Computed values

Task: estimate the r2SCAN result for Gd3Sc2Al3O12 (Ia-3d).
Answer: calculated band gap 4.7 eV

Q: What does HSE06 give for Bi2AlS4Br (Pm, No. 6)?
A: The calculated band gap is 2.6 eV.

Task: estimate the HSE06 result for pyrochlore scandium pyrogermanate.
Answer: calculated band gap 5.6 eV

Task: estimate the HSE06 result for Ra2Sb2O7 (P-1).
Answer: calculated band gap 3.9 eV

Task: estimate the HSE06 result for Cu2GaAlSe4 (I-4, No. 82).
Answer: calculated band gap 1.8 eV
As measured, CuAl0.5Ga0.5Se2 (alloy) has a band gap of 2.21 eV (single crystal, 10 K, from A exciton series, wavelength-modulated reflectivity).

Q: What does HSE06 give for V15AsP64 (C2, No. 5)?
A: The calculated band gap is 0.0 eV.

Task: estimate the G0W0 with spin-orbit coupling result for CdZnSeS (R3m, No. 160).
Answer: calculated band gap 1.9 eV
Measurements on Cd0.5Zn0.5S0.5Se0.5 (wurtzite, P63mc) find a band gap of 2.45 eV (film, 300 K, optical transmission).

Q: What does HSE06 give for In3AlP4 (P-43m, No. 215)?
A: The calculated band gap is 2.1 eV.
When In3AlP4 (alloy, P63mc) is measured, the band gap is 2.05 eV (nanostructure, 300 K, cathodoluminescence).

Task: estimate the r2SCAN0 result for SrCa26O27 (Fm-3m).
Answer: calculated band gap 6.4 eV

Q: What does DD-RSH-CAM with spin-orbit coupling give for SrAg2SnS4 (I222, No. 23)?
A: The calculated band gap is 1.6 eV.

Q: What does r2SCAN give for A15 niobium-germanium?
A: The calculated band gap is 0.0 eV.
Measurements on it find a band gap of 0 eV (A15, a metal, no gap).

Task: estimate the HSE06 result for GdSbI6 (C2).
Answer: calculated band gap 3.0 eV

Q: What does HSEsol give for CsScP2S7 (C2, No. 5)?
A: The calculated band gap is 3.1 eV.

Task: estimate the r2SCAN+U result for K6MnF8 (Fm-3m, No. 225).
Answer: calculated band gap 3.5 eV

Q: What does HSE06 give for MgZr(PO4)2·4H2O (P-1)?
A: The calculated band gap is 6.5 eV.

Q: What does r2SCAN give for SrIrAl4Ge2 (P4/mmm) (no spin)?
A: The calculated band gap is 0.0 eV.

Task: estimate the r2SCAN result for Cr5SiB2 (I4/mcm, No. 140) (nonmagnetic calculation).
Answer: calculated band gap 0.0 eV

Task: estimate the r2SCANh result for Sr3Zr4Ge(AsO4)8 (Cm, No. 8).
Answer: calculated band gap 4.9 eV

Q: What does DD-r2SCANH give for Nd3WO6(BO3) (P63, No. 173) (remark: 4f levels left out)?
A: The calculated band gap is 5.9 eV.

Q: What does HSE06 give for LaSiBr (P-3m1, No. 164)?
A: The calculated band gap is 0.0 eV.

Q: What does r2SCAN give for Zr4CuP (P4/mcc, No. 124)?
A: The calculated band gap is 0.0 eV.

Q: What does HSE06 give for Ag2HgSnSe2S2 (C2, No. 5)?
A: The calculated band gap is 0.7 eV.

Task: estimate the r2SCANh result for Ca4TiN4 (P-1).
Answer: calculated band gap 2.5 eV

Q: What does r2SCAN give for Sc2InTe (P63/mmc, No. 194)?
A: The calculated band gap is 0.0 eV.